Simulation summary

When Ag_Cu in TlCu₂Te₂ in I4/mmm (1 in 10) is calculated with r2SCAN, the lattice constant a is 4.040 Å, the lattice constant c is 15.54 Å, the mean distance from the doped site to its 8 nearest neighbours is 2.831 Å and the change in volume per atom is 1.544 %.
We ran HSE06@PBE on the (010) surface of GeSi2N4 in P21/m (7.4 Å film) and found that its electron affinity is 4.38 eV.
When CuPt-ordered InP₀.₅As₀.₅ in R3m is calculated with GFN1-xTB (tight binding), the volume is 27.2 Å³ per atom.
We ran r2SCAN on the (112̄0) surface plane of Al₂AgNi in R3m (8.6 Å film) and found that its work function is 4.24 eV.
Experimentally, TiSi2 (Fddd) has a work function of 3.95 eV. We ran LDA on the (001) surface plane of C54-titanium disilicide (6.4 Å film) and found that its work function is 4.03 eV.
When Mg7V in Fm-3m is calculated with PBE (remark: not the ground state), the density of states within about 0.4 eV of the Fermi level is 0.666 states/eV per atom, the spin polarisation near the Fermi level is 1.66 % and the largest spin moment on one atom is 2.462 μB.
When the (001) surface of Cu3Al in Pmmn (13.7 Å film) is calculated with PBE, the density of states within about 0.2 eV of the Fermi level is 0.305 states/eV per atom.
Experiment gives GaSb (F-43m) a work function of 4 eV (single crystal, (100) face, p-type). When the (100) surface of GaSb in I-4m2 (16.4 Å film) is calculated with PBEsol, the work function is 4.21 eV.
We ran PBEsol on the (112̄0) surface plane of MoHfN₂ in P6̄m2 (5.5 Å film) and found that its work function is 3.61 eV.
We ran PBEsol on CuYAs₂ in P4/nmm and found that its density of states within about 0.2 eV of the Fermi level is 0.254 states/eV per atom.
When InTiF4 in P-43m is calculated with SevenNet-l3i5 (machine-learned potential), the bulk modulus is 13 GPa.
We ran r2SCAN on the (010) surface of CuAl3 in C2/m (7.0 Å film) and found that its density of states within about 0.2 eV of the Fermi level is 0.365 states/eV per atom.
We ran PBE on the (110) surface plane of ordered Mg₀.₈Cd₀.₂Ag in P4/mmm (9.5 Å film) (remark: doubtful) and found that its density of states within about 0.2 eV of the Fermi level is 0.373 states/eV per atom.
We ran PBE on the (10-10) surface of Fe2Ni in P-3m1 (14.0 Å film) and found that its work function is 4.28 eV.
We ran PBE on the (112̄0) surface plane of NiFeMn in P3m1 (4.9 Å film) (remark: doubtful: it includes the strain energy of another functional's geometry) and found that its surface energy is 2.83 J/m².
When SiO2 (P3221) is measured, the volume is 12.57 Å³/atom (diffraction). We ran PBEsol on seifertite (silica) and found that its volume is 7.7 Å³ per atom.
We ran PBE on In₅AlP₂As₃Sb in Cm (remark: doubtful: it includes the strain energy of another functional's geometry) and found that its formation energy is -0.24 eV per atom.
When PdTiSi₂ in Pmc2₁ is calculated with PET-OMAD-S (machine-learned potential) (remark: without LO-TO splitting), the highest zone-center phonon is 433 cm⁻¹.
We ran rigid-ion Morse (force field) on BaSr2Ti3O9 in P-3m1 and found that its shear modulus (Hill average) is 92.46 GPa, its Young's modulus (Hill average) is 234.0 GPa, its highest zone-centre vibration of the computed cell is 787.8 cm⁻¹, its energy of mixing from BaTiO3 and SrTiO3 in the Pm-3m structure is 3.460 meV/atom, its Poisson's ratio (Hill average) is 0.266 and its longitudinal speed of sound in a polycrystal is 7.332 km/s.
We ran PBEsol on the (001) surface of Ti2Mo5 in C2/m (13.9 Å film) and found that its density of states within about 0.2 eV of the Fermi level is 0.988 states/eV per atom.
We ran rev-vdW-DF2 on neutral Alᵢ in Al₅GaSb₆ in P3m1 (48-atom cell, from the pure elements) (remark: doubtful: it includes the strain energy of another functional's geometry) and found that its formation energy is 1.67 eV.
When the (010) surface plane of WTa in Cmmm (9.2 Å film) is calculated with WC, the work function is 4.84 eV.
We ran PBE+D3 on a neutral Al-on-P antisite in Al2PAs in R3m (under +1% of biaxial strain in the (0001) plane ({111} on the underlying cubic axes), 64-atom cell) and found that its calculated widest gap near the Fermi level is 0.489 eV and its calculated gap between filled and empty levels is 0.000 eV.
We ran EAM (force field) on the (110) surface plane of B2 cobalt aluminide in Pm3̄m (10.1 Å film) and found that its surface energy is 2.84 J/m².